| Formula | Symmetry | System | Functional | Result | measured |
|---|---|---|---|---|---|
| Hf3TiS2Se6 | C2/m | two-dimensional (2D) nanosheet, 1 monolayer | rVV10 | computed band gap 0.2 eV | - |
| kagome potassium vanadium antimonide | - | v_Sb (q = 0) defect (6-fold site), 27-atom simulation cell | r2SCAN | average outward relaxation of the first-neighbor shell around the defect 0.040 Å; maximum atomic displacement in the host lattice 0.086 Å | - |
| Mg2CdZnSe4 | Cm | - | evGW0@r²SCAN | computed width of the largest electronic gap close to EF 2.913 eV; computed occupied-unoccupied gap 2.913 eV | - |
| β-GaSe | P63/mmc | - | RS-DDH | computed width of the largest electronic gap close to EF 1.983 eV; computed occupied-unoccupied gap 1.983 eV | band gap 2.0 eV |